DFT results

1. paramontroseite vanadium dioxide, -1.6% biaxial strain in the (010) plane: DFT-HSE06 (remark: doubtful) calculated E_gap 0.78 eV [experimental value: unstrained VO2 (monoclinic, P21/c): band gap 0.7 eV (low-temperature semiconducting phase)]
2. ordered Ba0.5Sr0.5Sc2O4 (P-31m): DFT-HSE06 calculated E_gap 5.62 eV
3. IrFe4Ti (F-43m), -2.4% uniaxial strain along [001]: PBEsol+DMFT calculated E_gap 0.00 eV
4. TaPb2ScO6 (P4/mmm), at 8 GPa: DFT-r2SCAN calculated E_gap 2.34 eV
5. NiAsO2 (P1), no spin: DFT-r2SCAN calculated E_gap 0.00 eV
6. Sr4MgS5 (I4/mmm): DFT-HSE06 calculated E_gap 3.25 eV
7. CuTlSe (P63/mmc), on the lattice of KCuSe: DFT-HSE06 calculated E_gap 0.56 eV [experimental value: CuTlSe (P4/nmm): band gap 0.56 eV (polycrystal, doped, Arrhenius fit of Hall carrier density)]
8. Mo2Co (I4/mcm), -2.25% uniaxial strain along [110], other dimensions held: HSEsol calculated E_gap 0.00 eV
9. Sn3CuO4 (I4mm): DFT-r2SCAN (remark: not the ground state) calculated E_gap 0.00 eV
10. Ga2Pt2ScMg (P-3m1): DFT-HSE06 calculated E_gap 0.00 eV
11. CaSc2Pt3 (P4/mmm), +1.5% uniaxial strain along [001]: mBEEF calculated E_gap 0.00 eV
12. Cs3SO4H (P-43m), on the lattice of Cs3SO4F: DFT-HSE06 calculated E_gap 3.80 eV
13. NaCl-type gallium nitride, -1.5% biaxial strain in the (110) plane: N12 calculated E_gap 0.81 eV [experimental value: unstrained GaN (P63mc): band gap 3.39 eV (bulk)]
14. Mo2W5 (R-3m): r²SCAN+D3(BJ)-ATM+SOC calculated E_gap 0.00 eV
15. CBrN (Pmmn): HLE17 calculated E_gap 5.59 eV
16. ordered Hf0.5Zr0.5WCN (C2/m): DFT-r2SCAN calculated E_gap 0.00 eV
17. LaF3 (P63/mmc): DFT-r2SCAN calculated E_gap 6.87 eV [experimental value: LaF3 (P-3c1): band gap 10.0 eV (approximate value)]
18. Y8CoAg2 (C2/m), -0.75% uniaxial strain along [001]: DFT-r2SCAN calculated E_gap 0.00 eV
19. Ta3Hf4 (I4/mmm): DFT-HSE06 calculated E_gap 0.00 eV
20. zinc aluminate spinel (Fd-3m), +1.2% biaxial strain in the (111) plane: DFT-r2SCAN calculated E_gap 4.54 eV
21. 2H-copper aluminum oxide (P63/mmc), +1.6% uniaxial strain along [11-20]: DFT-r2SCAN calculated E_gap 2.25 eV
22. Zr6C (P-31m): HSEsol calculated E_gap 0.00 eV
23. Tl3AgAu2Ca3 (P-62m): DFT-r2SCAN calculated E_gap 0.00 eV
24. TiMo3W2PtAl (Pm): DFT-r2SCAN calculated E_gap 0.00 eV